Within DFT-r2SCAN, Si substituting for B in AlBN2 [P3m1] (1 in 9) is found to have a net μ_spin per cell of 0.999 μB and a max. atomic spin moment m_s of 0.095 μB. MnSn2SbO8 [Cmmm] was studied in DFT-r2SCAN, where its unit-cell parameter a equals 6.516 Å, its b equals 6.626 Å and its cell length c equals 6.380 Å. Within optB88-vdW, Zr2NbCN2 [I4/mmm] is found to have a density of electronic states g(E) within roughly 0.4 eV on either side of the Fermi level of 0.316 states/eV per atom. Indium incorporated on the tin sublattice (site 1 of 2) in MgHgSn2As4 [I-4] (on 1 of 8 sublattice sites) was studied in DFT-r2SCAN, where its unit-cell parameter a equals 6.095 Å, its cell length c equals 12.07 Å, its average distance from the impurity site to the 4 nearest atoms equals 2.633 Å and its relative change in volume per atom equals -0.090 %. Within DFT-PBEsol, a neutral Ba vacancy (next to 7 Zn) in Ba4AgZn3 [Pmm2] (32-atom cell, from the pure elements) (remark: doubtful: it relaxed to a cell whose proportions differ from the given one's by over 8%) is found to have an E_form of 1.57 eV. Within DFT-PBEsol, vanadium incorporated on the titanium sublattice (site 2 of 2) in TiTaRu2 [Cmmm] (on 1 of 6 sublattice sites) is found to have a ΔE_sub of 1.25 eV. Within DFT-PBEsol, aluminum incorporated on the nickel sublattice in TiRh2Ni [P4/mmm] (on 1 of 8 sublattice sites) is found to have a density of electronic states g(E) within roughly 0.4 eV on either side of the Fermi level of 0.832 states/eV per atom. Ti2ZnSn(100) surface [I4/mmm] (6.0 Å thick film) was studied in DFT-r2SCAN, where its density of electronic states g(E) within roughly 0.2 eV on either side of the Fermi level equals 0.885 states/eV per atom. Within DFT-HSE06, S substituting for Br (1-fold site) in Rb2TeBr6 [I4/m] (1 in 24) is found to have a calculated maximum gap around the Fermi energy of 1.831 eV, a calculated E_LUMO − E_HOMO of 0.643 eV, a net μ_spin per cell of 1 μB and a max. atomic spin moment m_s of 0.233 μB. Experimentally, undoped Rb2TeBr6 (Fm-3m) has an optical gap of 2.07 eV (powder, UV-visible absorption edge). rhombohedral polonium was studied in DFT-r2SCAN (remark: doubtful), where its volume equals 37.1 A^3/atom. As measured, Po (R-3m) has a volume of 36.61 Å³/atom (diffraction). Within DFT-r2SCAN, zinc incorporated on the copper sublattice in tetragonal copper cadmium germanium selenide (on 1 of 8 sublattice sites) is found to have a unit-cell parameter a of 5.804 Å, a cell length c of 11.15 Å, an average distance from the impurity site to the 4 nearest atoms of 2.472 Å and a relative change in volume per atom of 1.719 %. Within DFT-PBEsol, TiBi2 [I4/mcm] is found to have a density of electronic states g(E) within roughly 0.2 eV on either side of the Fermi level of 0.593 states/eV per atom, a G_H of 39.31 GPa, an isotropic Young's modulus in the Voigt–Reuss–Hill (VRH) scheme of 101.7 GPa, a C11 of 155.2 GPa, a C12 of 30.56 GPa and a C13 of 58.50 GPa. Within r2SCAN+rVV10, ordered HfS1.5Se0.5 [P21/m] (remark: doubtful: it includes the strain energy of another functional's geometry) is found to have an E_f of -1.80 eV atom⁻¹. A 2D form of AlPSiS [P3m1] (2-layer-thick film) was studied in r2SCAN+D3(BJ), where its cleavage energy E_cl equals 0.32 J/m². Within r2SCAN+rVV10, germanium incorporated on the gallium sublattice in a sheet of HgGaTeI (on 1 of 9 sublattice sites) (remark: doubtful) is found to have a workfunction of 4.39 eV. Within DFT-r2SCAN, Rh6NiPt [Cmmm] is found to have a volume of 13.6 A^3/atom. Within DFT-HSE06, PdCu5Zn6(010) surface [Cmmm] (11.4 Å thick film) is found to have a workfunction of 4.36 eV. The neutral tellurium self-interstitial in TiMo3S6Te2 [P1] (pure-element reservoirs, 24-atom supercell) was studied in DFT (LDA) (remark: doubtful: it includes the strain energy of another functional's geometry), where its E_form equals 2.34 eV. Within DFT (LDA), CuAgBiO4 [P-1] (remark: doubtful: it includes the strain energy of another functional's geometry) is found to have an alloy formation enthalpy from the I41/a parent compounds Cu2BiO4 and Ag2BiO4 of 8.387 meV/atom. Within TASK, ErH3O3 [P63/m] (remark: not the ground state) is found to have a total magnetic moment per atom of 0.43 μ_B/atom. Within EV93, ordered Cd0.6Zn0.4S [Cm] is found to have a calculated maximum gap around the Fermi energy of 1.958 eV and a calculated E_LUMO − E_HOMO of 1.958 eV. Within rSCAN, a neutral rhodium vacancy in CrFe4Rh [F-43m] (pure-element reservoirs, 24-atom supercell) (remark: doubtful: it includes the strain energy of another functional's geometry) is found to have an E_form of 4.32 eV. Ag2In2GeO6 [C2/m] was studied in DFT-HSE06, where its calculated minimum direct band gap equals 2.086 eV. Within LDA+U, Cs2CuMnI5Cl [Fmm2] (remark: doubtful: it includes the strain energy of another functional's geometry) is found to have an alloy formation enthalpy from the I4/mmm parent compounds Cs2CuMnCl6 and Cs2CuMnI6 of 11.72 meV/atom.